compound & space group & system & method & result & lab value \\
\hline
rhombohedral Ga2GeS & R-3m & - & HSE06 & density of states within about 0.2 eV of the Fermi level 0.343 states/eV per atom; mean Fermi velocity 10.09 10⁵ m/s & - \\
cubic TiHfZn4 & F-43m & same cell size and shape as TiNbZn4 & LDA & density of states within about 0.2 eV of the Fermi level 0.937 states/eV per atom; spin polarisation near the Fermi level -29.13 % & - \\
triclinic ZrAuCl6 & P-1 & -1% biaxial strain parallel to (010) & r2SCAN+D3(BJ)-ATM & density of states within about 0.2 eV of the Fermi level 0.569 states/eV per atom; energy relative to the unstrained cell 1.151 meV/atom; mean in-plane stress, positive in tension -0.734 GPa & - \\
trigonal InGa3P2Sb2 & P3m1 & - & rMS-RPBEl & density of states within about 0.2 eV of the Fermi level 0.035 states/eV per atom & - \\
NbRuPt2 & P4/mmm & - & SCAN & density of states within about 0.2 eV of the Fermi level 0.553 states/eV per atom; mean Fermi velocity 4.380 10⁵ m/s & - \\
V3Cu & Cmmm & at 10 GPa & MS-B86bl & density of states within about 0.2 eV of the Fermi level 0.863 states/eV per atom; mean Fermi velocity 3.460 10⁵ m/s & - \\
tetragonal Ca2Ir2GaSi & P4mm & - & HSE06 & density of states within about 0.2 eV of the Fermi level 0.369 states/eV per atom & - \\
trigonal W2TiSe4Te2 & P3m1 & same cell size and shape as W2CrSe4Te2 & PBEsol+SOC & density of states within about 0.2 eV of the Fermi level 0.456 states/eV per atom & - \\
cubic V3W5 & Im-3m & +1.5% biaxial strain parallel to (110) & HSE06 & density of states within about 0.2 eV of the Fermi level 0.517 states/eV per atom; energy relative to the unstrained cell 5.629 meV/atom; mean in-plane stress, positive in tension 3.968 GPa & - \\
hexagonal Ta2CSb & P6_3/mmc & - & mBEEF & density of states within about 0.2 eV of the Fermi level 0.500 states/eV per atom & - \\
tetragonal MgLaPd2Al & I-4m2 & - & r2SCAN & density of states within about 0.2 eV of the Fermi level 0.530 states/eV per atom; Drude plasma energy (mean over directions) 4.810 eV; Drude plasma energy (in the basal plane) 5.235 eV; Drude plasma energy (along c) 3.821 eV; resistivity times mean free path, ρλ (mean over directions) 12.99 10⁻¹⁶ Ω m²; resistivity times mean free path, ρλ (in the basal plane) 10.88 10⁻¹⁶ Ω m² & - \\
monoclinic MgSn2 & C2/m & same cell size and shape as InSn2 & optB86b-vdW & density of states within about 0.2 eV of the Fermi level 0.567 states/eV per atom; mean Fermi velocity 9.376 10⁵ m/s & - \\
cubic Sc6Ga2N & Fm-3m & +1% biaxial strain parallel to (001) & r2SCAN & density of states within about 0.2 eV of the Fermi level 0.930 states/eV per atom; energy relative to the unstrained cell 1.686 meV/atom; mean in-plane stress, positive in tension 1.416 GPa & - \\
trigonal BaGe2 (barium digermanide) & P-3m1 & - & r2SCAN & density of states within about 0.2 eV of the Fermi level 0.096 states/eV per atom & - \\
Hf2Zr2P & P-3m1 & - & rMS-RPBEl & density of states within about 0.2 eV of the Fermi level 0.878 states/eV per atom & - \\
trigonal TiWCrC3 & P3m1 & - & WC & density of states within about 0.2 eV of the Fermi level 0.498 states/eV per atom; spin polarisation near the Fermi level 27.20 %; largest spin moment on one atom 1.730 μB & - \\
cubic NbO (niobium monoxide) & Pm-3m & uniaxial [111] strain of +1% & r2SCAN & density of states within about 0.2 eV of the Fermi level 0.336 states/eV per atom; energy relative to the unstrained cell 1.196 meV/atom; uniaxial stress, positive in tension 3.083 GPa & - \\
rock-salt ScS & Fm-3m & +2.4% uniaxial strain along [110] & HSE06 & density of states within about 0.2 eV of the Fermi level 0.416 states/eV per atom; mean Fermi velocity 9.011 10⁵ m/s; energy relative to the unstrained cell 3.675 meV/atom; uniaxial stress, positive in tension 2.614 GPa & - \\
tetragonal WNi & P4/mmm & - & LAK & density of states within about 0.2 eV of the Fermi level 0.868 states/eV per atom; mean Fermi velocity 3.971 10⁵ m/s & - \\
tetragonal Ta3W5 & P4/mmm & - & WC & density of states within about 0.2 eV of the Fermi level 0.448 states/eV per atom & - \\
orthorhombic Ta3W2Ti & Cmm2 & - & optB88-vdW & density of states within about 0.2 eV of the Fermi level 1.190 states/eV per atom & - \\
tetragonal PtNi2Co3 & P4/mmm & same cell size and shape as PtNi2Al3 & r2SCAN & density of states within about 0.2 eV of the Fermi level 0.882 states/eV per atom; spin polarisation near the Fermi level -67.04 %; largest spin moment on one atom 2.166 μB & - \\
FeB & Cmcm & - & WC & density of states within about 0.2 eV of the Fermi level 0.739 states/eV per atom; mean Fermi velocity 2.970 10⁵ m/s; spin polarisation near the Fermi level -45.06 %; largest spin moment on one atom 1.533 μB & FeB (Pnma): ordered moment 1.1 μB (for Fe, 4 K, magnetisation) \\
tetragonal BaAlIn3 & I4mm & same cell size and shape as BaMgIn3 & WC & density of states within about 0.2 eV of the Fermi level 0.342 states/eV per atom & - \\